## orthorhombic MoO3
B3LYP results
remark: it relaxed far from the starting structure; without LO-TO splitting
top optical phonon: 1074 cm-1
lab value: highest zone-centre phonon 992 cm⁻¹ (alpha, orthorhombic layered, 300 K, micro-Raman)

## TaPbSe2 (space group P-6m2)
PBE0 results
lattice constant a: 3.447 Å
lattice constant c: 9.410 Å
lab value: a = 3.44, c = 9.35 Å (diffraction)

## InPS4 (space group I-4)
PBE+D3 results
volume: 24 Å³/atom
lab value: volume 23.87 Å³/atom (diffraction)

## alpha-Sb5O7I
PBE0 results
lattice constant a: 6.930 Å
lattice constant b: 13.198 Å
lattice constant c: 13.724 Å
cell angle β: 121.40 degrees

## B2 RuZr
MS2 results
energy of formation: -0.7 eV/atom
lab value: formation enthalpy -137 kJ/mol, or -0.712 eV/atom (calorimetry)

## FeLiPO4 (space group Pnma)
PBE+U results
static permittivity: 10

## MgCu2-type Pt2Tm
OFR2 results
lattice constant a: 7.549 Å
lab value: a = 7.556 Å (MgCu2 type (C15))

## Nb2K4S11 (space group Pca21)
PBEsol results
lattice constant a: 13.144 Å
lattice constant b: 7.424 Å
lattice constant c: 17.784 Å
lab value: a = 13.107, b = 7.471, c = 17.966 Å (293 K, diffraction, on the paper's own axes)

## α-Co2SiO4
vdW-DF-cx results
volume: 10 Å³/atom
lab value: volume 10.51 Å³/atom (2 K, diffraction)

## NaCl-type CaSe, after r2SCAN+rVV10 structural relaxation
AFQMC, under hydrostatic pressure results
remark: in a supercell of 8 atoms, carried to the infinite crystal by the RPA
bulk modulus: 52 GPa
lab value: bulk modulus 51 GPa

## Os2RbO6 beta-pyrochlore
PBE+D3 results
volume: 15 Å³/atom
lab value: volume 14.34 Å³/atom (2 K, diffraction)

## Mo3Ni2O8 (space group P63mc)
BEEF-vdW results
remark: in its own antiferromagnetic order
net moment: 0.0 μB/atom

## russellite WBi2O6
HSE06 results
volume: 14 Å³/atom
lab value: volume 13.55 Å³/atom (diffraction)

## mullite-type PbAlO4B
BEEF-vdW results
bulk modulus: 68 GPa

## ε-FeSi (space group P213)
RPBE results
elastic constant C33: 367 GPa
elastic constant C44: 150 GPa
elastic constant C66: 150 GPa
lab value: C44 125.2 GPa (single crystal, 300 K)

## hexagonal GaS
LAK results
energy of formation: -0.8 eV/atom
lab value: formation enthalpy -209.2 kJ/mol, or -1.084 eV/atom (298.15 K)

## C40 VSi2 (space group P6422)
r2SCAN0 results
Debye temperature: 877 K
lab value: Debye temperature 660 K (calorimetric, low-temperature specific heat)

## ferroelectric NbLiO3
BEEF-vdW results
bulk modulus: 102 GPa
lab value: bulk modulus 117.38 GPa (trigonal, single crystal, 298 K, Hill average of single-crystal constants, adiabatic, ultrasonic pulse)

## ZrS3 (space group P21/m)
revPBE results
volume: 28 Å³/atom

## V2NaO5 (space group Pmmn)
r2SCANh results
spin moment of V: 0.38 μB

## reedmergnerite (NaSi3BO8)
optB86b-vdW, Reuss's bound, as under hydrostatic pressure results
bulk modulus: 68 GPa
lab value: bulk modulus 69 GPa (reedmergnerite, single crystal, high-pressure X-ray diffraction)

## ZrSiO4 (space group I41/amd), using the r²SCAN-relaxed structure
DD-r2SCANH with spin-orbit coupling results
computed least direct gap: 8.00 eV

## PrRu4P12 (space group Im-3)
MS2 results
lattice constant a: 8.053 Å
lab value: a = 8.052 Å (filled skutterudite)

## NaBaP3O9 (space group P212121)
r2SCANh results
lattice constant a: 5.769 Å
lattice constant b: 11.071 Å
lattice constant c: 12.300 Å
lab value: a = 5.785, b = 11.055, c = 12.278 Å (diffraction, on the paper's own axes)